DFT results

Ag2HfWO6 (R-3) by vdW-DF3-opt2 => cell volume per atom 12.2 Å^3/atom
Ru4GeSi3 (R3), at 8 GPa by BEEF-vdW => cell volume per atom 13.1 Å^3/atom
V4WC4 (I4/m) by r2SCAN => cell volume per atom 10.0 Å^3/atom
ordered Hf0.25Zr0.75Cl2 (R3m) by optB88-vdW => cell volume per atom 21.3 Å^3/atom
spinel ZnGa2O4, uniaxial strain ε = -0.5% along [111] by r²SCAN+D3(BJ)-ATM => cell volume per atom 10.2 Å^3/atom
In4NAs2P (P3m1) by HISS => cell volume per atom 23.8 Å^3/atom
ordered BaZr0.5Ti0.5O3 (Fm-3m), uniaxial strain ε = -1.5% along [111] by PBEsol => cell volume per atom 13.4 Å^3/atom
HfMoGe4 (C2/m) by SG4 => cell volume per atom 16.1 Å^3/atom
ScZrRhCu (F-43m), under an applied pressure of 12 GPa by r²SCAN+D3(BJ)-ATM => cell volume per atom 15.8 Å^3/atom
Nb2PtNi (P4/mmm) by PET-OMat-S (machine-learned potential) => cell volume per atom 15.5 Å^3/atom
ScAlCO (P63mc) by MACE-MPA-0 (machine-learned potential) => cell volume per atom 11.7 Å^3/atom [experiment: ScAlCO (R-3m): volume 11.55 Å³/atom (293 K, diffraction)]
Hf2ZnC (P63/mmc) by PET-OMat-S (machine-learned potential) => cell volume per atom 16.5 Å^3/atom
Sc2Se3 (Immm) by PBEsol => cell volume per atom 23.5 Å^3/atom
Fe5CoTe6 (R-3) by PET-OMat-S (machine-learned potential) => cell volume per atom 18.9 Å^3/atom
ordered Rb0.5K0.5LiSe (P4mm), biaxially strained by +3% in the (110) plane by LDA => cell volume per atom 24.6 Å^3/atom
Sn2PtSSe5 (P3m1) by optB86b-vdW => cell volume per atom 23.7 Å^3/atom